DFT results

At the r2SCAN meta-GGA level, Ga3V2 in C2/m, #12 shows an energy of formation of -0.19 eV/atom. At the r2SCAN meta-GGA level, GePb2Si2C4Sn in P1, #1 (under uniaxial strain of +1% in the [001] direction) shows a volume of 16.3 Å³/atom. According to BEEF-vdW, Y2Si2Se7 in C2/m (remark: without LO-TO splitting) has a top optical phonon of 405 cm-1. According to DFT (PBEsol), BiAg2Cs in Pmmn, #59 has a density of states within about 0.4 eV of the Fermi level of 0.163 states/eV per atom, a shear modulus (Hill average) of 8.03 GPa, a Young's modulus (Hill average) of 21.40 GPa, a highest zone-centre vibration of the computed cell of 169.1 cm⁻¹, a Poisson's ratio (Hill average) of 0.333 and a longitudinal speed of sound in a polycrystal of 2.146 km/s. At the GW (G₀W₀@r²SCAN) level, gamma-gallium selenide (applied [11-20]–[1-100] shear of +1.5%) shows a calculated band gap of 2.20 eV. In the lab, unstrained GaSe (R3m) shows a band gap of 2.1 eV (Photoluminescence). According to B3PW91, Al2B2AsP3 in Pm, #6 has a volume of 16.3 Å³/atom. According to r2SCAN meta-GGA, Zn6SeTe5 in P-4m2, #115 (remark: doubtful) has a mean lattice thermal conductivity at 300 K of 12.12 W/(m K), a lattice thermal conductivity across the c axis at 300 K of 13.00 W/(m K), a lattice thermal conductivity along the c axis at 300 K of 10.36 W/(m K) and a mean lattice thermal conductivity at 300 K with a single isotope of each element of 12.53 W/(m K). According to TM, ScNbO4 in Cmc21 has a volume of 12.6 Å³/atom. At the r²SCAN0 level, galena (PbS) in Fm-3m (+1% biaxial strain in the (111) plane) shows a volume of 26.7 Å³/atom. In experiments on unstrained PbS (Fm-3m), the volume is 26.06 Å³/atom (250 K, diffraction). At the rev-vdW-DF2 level, sulfur in Cmme, #67 (8 GPa) shows a lowest optical phonon at the zone centre (negative if imaginary) of 129.3 cm⁻¹. According to PET-MAD-S 1.6 (machine-learned potential), GaCsPH in P3m1, #156 has an elastic constant C44 of 27.23 GPa, a Poisson's ratio (Hill average) of 0.259, a longitudinal speed of sound in a polycrystal of 4.026 km/s, a transverse speed of sound in a polycrystal of 2.298 km/s and an elastic Debye temperature of 267.9 K. At the TASK level, K2Na2SeTe in P4mm shows a mean electron mass of 0.34 m_e.